Calculated properties

In experiments on GdOCl (P4/nmm), the formation enthalpy is -980.7 kJ/mol (powder, average of published experimental values). We ran r2SCAN on matlockite-type gadolinium oxide chloride and found that its enthalpy of formation is -3.4 eV per atom. We ran r2SCAN on hexagonal Ca3AlN3 in P63/m and found that its enthalpy of formation is -1.1 eV per atom. When orthorhombic HfPoSe in Pnma is calculated with r2SCAN, the enthalpy of formation is -1.1 eV per atom. In experiments on IrGe (Pnma), the formation enthalpy is -66.2 kJ/mol (by direct synthesis calorimetry). When orthorhombic IrGe in Pnma is calculated with r2SCAN, the enthalpy of formation is -0.3 eV per atom. Experimentally, Tl2O (anti-CdCl2 type, R-3m) has a formation enthalpy of -179 kJ/mol, or -0.618 eV/atom. When Tl2O in R-3m is calculated with r²SCAN+rVV10, the enthalpy of formation is -0.7 eV per atom. When monoclinic BaAgP7 in P21/m is calculated with r²SCAN+rVV10, the enthalpy of formation is -0.3 eV per atom. In experiments on GaAsO4 (P3121), the formation enthalpy is -240.6 kcal/mol, or -1.739 eV/atom (298 K). We ran r2SCAN on quartz-type gallium(III) arsenate and found that its enthalpy of formation is -1.6 eV per atom. We ran rev-vdW-DF2 on orthorhombic BaMgH4 in Cmcm and found that its enthalpy of formation is -0.5 eV per atom.